DFT results

We ran PET-OMat-S+D3(BJ) (machine-learned potential) on BeZnSeTe in P3m1 (-1.5% biaxial strain in the (0001) plane) and found that its atomic volume is 21.7 Å3/atom.

We ran PET-MAD-S 1.6 (machine-learned potential) on CuAu-ordered GaAlN2 in P-4m2 (under biaxial strain of -1% in the (001) plane) and found that its atomic volume is 10.8 Å3/atom.

We ran PET-OMAD-S (machine-learned potential) on hexagonal thallium metal (Tl) in P6_3/mmc and found that its atomic volume is 28.5 Å3/atom. When it is measured, the volume is 28.04 Å³/atom (5 K, diffraction).

We ran r2SCAN on tetragonal C2 Hf1 Nb1 in P4/mmm and found that its atomic volume is 11.8 Å3/atom.

We ran PBEsol on cooperite (platinum monosulfide) (+1.5% strain applied along the [001] axis) and found that its atomic volume is 18.3 Å3/atom. Measurements on unstrained PtS (P42/mmc) find a volume of 18.36 Å³/atom (diffraction).

When ScAl2In in P4/mmm is calculated with PBEsol, the atomic volume is 18.5 Å3/atom.

When rhombohedral Mg1 S1 Se1 Zn1 in R3m is calculated with PBEsol, the atomic volume is 22.4 Å3/atom.

When rock-salt scandium monoarsenide (under biaxial strain of -2% in the (001) plane) is calculated with PBEsol, the atomic volume is 19.1 Å3/atom. When unstrained ScAs (Fm-3m) is measured, the volume is 20.39 Å³/atom (diffraction).

We ran PBE on beta-carborundum (under biaxial strain of -0.5% in the (001) plane) and found that its atomic volume is 10.4 Å3/atom. In experiments on unstrained SiC (F-43m), the volume is 10.35 Å³/atom (diffraction).

When cubic Cl4 Cs1 Rb3 in Pm-3m is calculated with LDA, the atomic volume is 34.0 Å3/atom.

We ran PBEsol on Na3As-type trilithium phosphide (under biaxial strain of -2% in the (0001) plane) (remark: doubtful) and found that its atomic volume is 13.8 Å3/atom. Measurements on unstrained Li3P (P63/mmc) find a volume of 14.63 Å³/atom (167 K, diffraction).

We ran r2SCAN on trigonal Ga3 Ni2 in P-3m1 and found that its atomic volume is 13.6 Å3/atom. When Ga3 Ni2 (P-3m1) is measured, the volume is 13.89 Å³/atom (diffraction).